Computed values

- CaH (Fm-3m): r²SCAN theoretical band gap 0.0 eV
- KI (Pm-3m): HSE06 theoretical band gap 4.4 eV [experiment: KI (rocksalt, Fm-3m): band gap 6.2 eV]
- ZnGaTeCl3 (C2/m): optB86b-vdW theoretical band gap 2.2 eV
- thallium barium scandium bromide TlBaScBr6 (P-1): r2SCAN+rVV10 theoretical band gap 3.2 eV
- silver aluminum tin phosphide AgAlSn2P4 (I-4): HSE06 theoretical band gap 1.2 eV
- Hg(OH)F (Pmn21): optB86b-vdW theoretical band gap 0.3 eV
- intermetallic YThScGa6 (P-6m2): r²SCAN theoretical band gap 0.0 eV
- NaMgAs (Pnma): HSE06+D3 theoretical band gap 2.1 eV
- BiBr3 (bismuth(III) bromide) (Cmcm): HSE06 theoretical band gap 2.9 eV
- Al1 F3 H1 K1 (Cm): r2SCAN+rVV10 theoretical band gap 6.8 eV
- InS (indium(II) sulfide) (P63/mmc): r²SCAN theoretical band gap 1.3 eV [experiment: InS (orthorhombic, Pnnm): band gap 1.9 eV]
- CuAuS (Cmcm): HSE06 theoretical band gap 1.2 eV
- SnS2 (stannic sulfide) (Pc): HSE06+D3 theoretical band gap 1.5 eV [experiment: SnS2 (hexagonal, P-3m1): band gap 2.22 eV (300 K)]
- Ba2 O6 Pb1 Te1 (C2/m): HSE06 theoretical band gap 3.1 eV
- potassium lutetium oxide KLuO2 (R-3m): HSE06 theoretical band gap 5.5 eV
- H8Si7O3F6 (P1): HSE06 theoretical band gap 4.0 eV
- TlC4N3 (P-1): DD-r2SCANH with spin-orbit coupling theoretical band gap 5.0 eV
- TiW2NiB3 (Cmcm): r2SCAN+rVV10 theoretical band gap 0.0 eV
- monoclinic diarsenic tritelluride: G0W0 with spin-orbit coupling theoretical band gap 0.7 eV [experiment: band gap 1.0 eV (monoclinic, 0 K)]
- Br3 Na1 Nb2 O4 (Cmm2): r2SCAN+rVV10 theoretical band gap 0.9 eV
- B3 Lu1 O8 Si1 (P21/c): HSE06 theoretical band gap 7.6 eV
- cubic nickel diphosphide: HSE06 theoretical band gap 0.0 eV [experiment: NiP2 (C2/c): optical gap 0.73 eV (300 K, direct)]
- intermetallic Zr5RuSn2 (I4/mcm): r2SCAN+rVV10 theoretical band gap 0.0 eV
- thallium indium chloride TlInCl2 (Pmmn): DD-RSH-CAM with spin-orbit coupling theoretical band gap 2.6 eV
- intermetallic Ta2Nb3 (Fmmm): r²SCAN theoretical band gap 0.0 eV
- technetium antimonide TcSb (Pnma): r2SCAN+rVV10 theoretical band gap 0.0 eV
- lead titanium fluoride PbTiF6 (F-43m): an optimally tuned hybrid with spin-orbit coupling theoretical band gap 8.1 eV
- GaBN2 (R-3m): HSE06 theoretical band gap 2.9 eV
- Bi1 O3 Sb1 (R3m): HSE06 theoretical band gap 2.4 eV
- H2 I1 Lu1 O5 (P1): HSE06 theoretical band gap 4.8 eV
- KIO3 (potassium iodate) (R3c): G0W0 with spin-orbit coupling theoretical band gap 5.0 eV [experiment: KIO3 (P1): optical gap 4.02 eV (single crystal, 298 K, optical absorption edge)]
- intermetallic LuYIr2 (Fm-3m): PBE theoretical band gap 0.0 eV